{"compound": "LiCl(10-10)", "space_group": "No. 194", "system": "slab thickness = 12.3 Å", "method": "DFT-r2SCAN", "theoretical E_g [eV]": 6.49, "expt.": "bulk LiCl (Fm-3m): band gap 9.5 eV (approximate, exciton absorption not clearly separated, optical absorption)"}
{"compound": "InCdAgS3(010)", "space_group": "No. 8", "system": "slab thickness = 6.1 Å", "method": "HISS", "theoretical E_g [eV]": 2.66}
{"compound": "Pb3PdBa", "space_group": "No. 42", "method": "DFT (LDA)", "theoretical E_g [eV]": 0.00}
{"compound": "Rh3Ta(0001)", "space_group": "No. 166", "system": "slab thickness = 11.0 Å", "method": "r2SCAN+SOC", "theoretical E_g [eV]": 0.00}
{"compound": "BaCaPb", "space_group": "P4/nmm", "system": "(101) surface, 17.8 Å film", "method": "HISS", "remark": "doubtful: the gap is so narrow that the bands may be crossed or inverted", "theoretical E_g [eV]": 0.05}
{"compound": "inverse trirutile Cr2TeO6(001)", "system": "slab thickness = 9.1 Å", "method": "HSE03", "remark": "doubtful: the cell's symmetry or starting geometry may have kept it from a lower structure", "theoretical E_g [eV]": 2.65}
{"compound": "Ra2GeO4", "space_group": "I4/mmm", "system": "(001) surface, 6.7 Å film", "method": "r2SCAN-L", "theoretical E_g [eV]": 1.79}
{"compound": "Mn3BaAs3", "space_group": "No. 176", "method": "DFT-HSE06", "theoretical E_g [eV]": 0.00}
{"compound": "La2FeSnO6", "space_group": "R-3", "system": "(11-20) surface, 5.8 Å film", "method": "HSEsol", "remark": "not the ground state", "theoretical E_g [eV]": 1.07}
{"compound": "AgV2O6(100)", "space_group": "No. 2", "system": "slab thickness = 10.4 Å", "method": "DFT-HSE06", "theoretical E_g [eV]": 1.53}
{"compound": "CuIr2La2(100)", "space_group": "No. 71", "system": "slab thickness = 8.6 Å", "method": "DFT-HSE06", "theoretical E_g [eV]": 0.00}
{"compound": "GdKTe2(10-10)", "space_group": "No. 166", "system": "slab thickness = 7.7 Å", "method": "DFT-HSE06", "theoretical E_g [eV]": 0.85}
{"compound": "WTa2TiN4", "space_group": "No. 156", "method": "DFT-HSE06", "theoretical E_g [eV]": 0.00}
{"compound": "MnO2", "space_group": "I4/m", "method": "DFT-r2SCAN", "remark": "not the ground state", "theoretical E_g [eV]": 1.65, "expt.": "band gap 1.3 eV (α)"}
{"compound": "PtCdSi", "space_group": "No. 62", "method": "r2SCAN+rVV10", "theoretical E_g [eV]": 0.00}
{"compound": "PdSc2Si2", "system": "(100) surface slab, thickness ≈ 13 Å, indices referred to the ordered cell, Lu substituted for the outermost Sc", "method": "DFT-HSE06", "theoretical E_g [eV]": 0.00}
{"compound": "bct Sn(101)", "space_group": "No. 139", "system": "slab thickness = 7.7 Å", "method": "WC", "theoretical E_g [eV]": 0.00, "expt.": "bulk Sn (α, Fd-3m): band gap 0.0 eV (0 K)"}
{"compound": "Cu2GaBSeS3", "space_group": "Cc", "method": "GW (G0W0 from HSE06)", "theoretical E_g [eV]": 0.81}
{"compound": "NbHf2C3(10-10)", "space_group": "No. 164", "system": "slab thickness = 5.6 Å", "method": "DFT-HSE06", "theoretical E_g [eV]": 0.00}
{"compound": "Sc5HfZn6", "system": "(010) film, about 14 Å thick ({110} on the underlying cubic axes), with Lu for the outermost Sc", "method": "DFT-HSE06", "theoretical E_g [eV]": 0.00}
{"compound": "Co2Te2ClBr", "space_group": "No. 25", "system": "ultrathin sheet, layer count 2", "method": "HISS", "theoretical E_g [eV]": 0.00}
{"compound": "InRu2Ta", "space_group": "No. 123", "method": "HSEsol", "theoretical E_g [eV]": 0.00}
{"compound": "TlNO2", "space_group": "No. 152", "method": "DFT-HSE06", "theoretical E_g [eV]": 3.23}
{"compound": "Cu3Ag2Co(11-20)", "space_group": "No. 164", "system": "slab thickness = 8.0 Å", "method": "DFT (LDA)", "theoretical E_g [eV]": 0.00}
{"compound": "Ruddlesden-Popper TiSr2O4", "method": "DFT-HSE06", "theoretical E_g [eV]": 3.57, "expt.": "band gap 3.33 eV (Ruddlesden-Popper n=1 layered perovskite, tetragonal, powder, UV-Vis diffuse reflectance)"}
{"compound": "VPd2Cu", "system": "(110) film, about 8 Å thick", "method": "DFT-r2SCAN", "theoretical E_g [eV]": 0.00}
{"compound": "Au2MgSrGe2(11-20)", "space_group": "No. 164", "system": "slab thickness = 8.9 Å", "method": "DFT-r2SCAN", "theoretical E_g [eV]": 0.00}
{"compound": "perovskite OsNaO3(100)", "system": "slab thickness = 10.7 Å", "method": "DFT-PBEsol", "theoretical E_g [eV]": 0.00, "expt.": "bulk OsNaO3 (Pnma): band gap 0.1 eV (extrapolated to 0 K, by optical conductivity)"}
{"compound": "RuWB4(11-20)", "space_group": "No. 187", "system": "slab thickness = 8.7 Å", "method": "DFT-PBEsol", "theoretical E_g [eV]": 0.00}
{"compound": "Au2CuAgGe8P8", "space_group": "P2", "method": "DFT-HSE06", "theoretical E_g [eV]": 0.00}
{"compound": "W3Mo2", "space_group": "Fmmm", "system": "(010) surface, 4.5 Å film", "method": "DFT-PBEsol", "theoretical E_g [eV]": 0.00}
{"compound": "Hg2Mg3STe4", "space_group": "No. 8", "method": "M05", "theoretical E_g [eV]": 2.39}